We ran strained cells' levels (r²SCAN, without spin-orbit coupling) on orthorhombic Ca5Sb2Te2 (space group Cmce) and found that its holes' deformation potential is 2.6 eV.
When trigonal MnLiSe2 (space group P-3m1) is calculated with r2SCAN meta-GGA, the bulk modulus is 49 GPa.
We ran r2SCAN meta-GGA on the (11-24) face of hexagonal Mo3WN6 (space group P6_3/mcm) and found that its work function is 4.56 eV.
We ran r²SCAN+rVV10 on the (100) face of cubic Cd3HgS4 (space group P-43m) and found that its surface energy is 0.53 J/m².
When the (001) surface of Si2TeS3 (space group P21) is calculated with r²SCAN+rVV10, the surface energy is 0.11 J/m².
We ran r2SCAN meta-GGA on orthorhombic indium(I) bromide (space group Cmcm) and found that its bulk modulus is 16 GPa.
We ran r2SCAN meta-GGA on tetragonal Ir3Si (space group I4/mcm) and found that its calculated band gap is 0.00 eV.
We ran r²SCAN+rVV10 on trigonal GeAt2 (space group P-3m1) and found that its volume is 37.8 Å³ per atom.
When orthorhombic GeSi2N2 (space group Cmc2_1) (temperature: 300) is calculated with Boltzmann equation in the hybrid HSE06, the mean lattice thermal conductivity in HSE06 at 300 K is 49.3 W/(m K), the lattice thermal conductivity in its worst direction at 300 K by the Boltzmann equation in HSE06 is 38.33 W/(m K), the ratio of the best direction's lattice thermal conductivity to the worst's at 300 K by the Boltzmann equation in HSE06 is 1.65, the mean width of the phonons, as a share of their frequency, at 300 K by the Boltzmann equation in HSE06 is 0.30 % and the share of the lattice thermal conductivity that is tunnelling between modes at 300 K by the Boltzmann equation in HSE06 is 0.00 %.
When tetragonal Al2Ga2OsRu (space group P4/mmm) is calculated with r2SCAN meta-GGA, the magnetic moment is 0.00 μB per atom.
We ran Boltzmann equation in the hybrid HSE06 on orthorhombic AlGe2P (space group Pmm2) (temperature: 300) and found that its mean lattice thermal conductivity in HSE06 at 300 K is 26.3 W/(m K), its lattice thermal conductivity in its worst direction at 300 K by the Boltzmann equation in HSE06 is 15.55 W/(m K), its ratio of the best direction's lattice thermal conductivity to the worst's at 300 K by the Boltzmann equation in HSE06 is 2.38, its mean width of the phonons, as a share of their frequency, at 300 K by the Boltzmann equation in HSE06 is 0.37 % and its share of the lattice thermal conductivity that is tunnelling between modes at 300 K by the Boltzmann equation in HSE06 is 1.10 %.
When trigonal Ge2SbO6 (space group P-31m) is calculated with r²SCAN+rVV10, from the Fermi surface, the mean plasma frequency is 3.15 eV.
When the (0001) face of hexagonal BeOs3Sc3Ge2 (space group P-62m) is calculated with r2SCAN meta-GGA, the surface energy is 2.25 J/m².
We ran r2SCAN meta-GGA on rhombohedral MgCa2LiN2 (space group R3m) and found that its density is 2.27 g/cm³, its energy above competing phases is 24 meV/atom, its cohesive energy is 3.65 eV/atom and its states at Fermi level is 0.13 per eV per atom.
When CdGe2I6 (space group R-3) is calculated with r²SCAN+rVV10, the hole mass in the heaviest direction is 2.73 mₑ, the holes' distance to the next band at their edge is 0.32 eV, the holes' least distance to the next band, among the states near their edge is 0.14 eV and the distance from the holes' edge to the other spin's is 0.00 eV.
We ran r2SCAN meta-GGA on monoclinic PdNi2AgO4 (space group C2/m) and found that its volume is 11.0 Å³ per atom.
When orthorhombic OsTe3 (space group Pnnm) is calculated with r²SCAN+rVV10, the density is 9.19 g/cm³, the energy above competing phases is 71 meV/atom, the cohesive energy is 4.07 eV/atom and the states at Fermi level is 0.38 per eV per atom.
When Ba2HfTiO6 (space group P4/mmm) is calculated with HSE06 hybrid DFT, the calculated band gap is 3.30 eV. Experiment gives BaHf0.5Ti0.5O3 (alloy, amorphous) an optical gap of 4.6 eV (film, spectroscopic ellipsometry).
When trigonal hafnium molybdate (space group P-3m1) is calculated with r2SCAN meta-GGA, the magnetic moment is 0.00 μB per atom.
When NiTiTe2 (space group P-3m1) (no spin) is calculated with r2SCAN meta-GGA, the shear modulus is 48.1 GPa and the Young's modulus is 123 GPa.
When Cu2MgSiSe4 (space group Pmn21) is calculated with r2SCAN meta-GGA, the volume is 22.0 Å³ per atom. In the lab, it shows a volume of 21.98 Å³/atom (293 K, diffraction).
When YNi2InO7 (space group Imma) is calculated with r²SCAN+U, the bulk modulus is 216 GPa.
We ran r2SCAN meta-GGA on hexagonal VNbTiB6 (space group P-6m2) and found that its density is 5.54 g/cm³, its energy above competing phases is 21 meV/atom, its cohesive energy is 6.73 eV/atom and its states at Fermi level is 0.30 per eV per atom.
We ran r2SCAN meta-GGA on the (0001) surface of YMg4Al7C8 (space group P3m1) (remark: may be polar) and found that its surface energy is 1.64 J/m².
When the (313) surface of VSi2 (space group F222) is calculated with r2SCAN meta-GGA, the surface energy is 2.06 J/m².
When monoclinic WO2 (space group P21/c) is calculated with r2SCAN meta-GGA, the density is 10.77 g/cm³, the energy above competing phases is 7 meV/atom, the cohesive energy is 6.63 eV/atom and the states at Fermi level is 0.13 per eV per atom. In experiments on it, the density is 10.8 g/cm³ (monoclinic, 298 K) and the cohesive energy is 6.71 eV per atom (heats of formation).
When the (310) face of tetragonal Mn4ZnN5 (space group I4/m) is calculated with r2SCAN meta-GGA, the work function is 3.80 eV.
We ran r²SCAN+U on monoclinic CrFeRb4O8 (space group P2_1/m) (remark: the magnetic order is undecided) and found that its largest atomic moment is 1.43 μB, its magnetisation is 0.09 T and its lead of parallel spins over the best other order is 0.0 meV per magnetic atom.
When ScHf3C4 (space group Pm-3m) is calculated with DFT (PBEsol), the magnetic moment is 0.00 μB per atom.
We ran HSE06 hybrid DFT on rhombohedral BeBPS (space group R3m) (temperature: 300) and found that its lattice thermal conductivity along c at 300 K by the Boltzmann equation in HSE06 is 195.33 W/(m K).
When monoclinic Be4Sc2C5 (space group C2/m) is calculated with r2SCAN meta-GGA, the bulk modulus is 139 GPa.
We ran HSE06 hybrid DFT on tetragonal Rh2B (space group P4_2/mnm) and found that its formation energy is -0.27 eV per atom.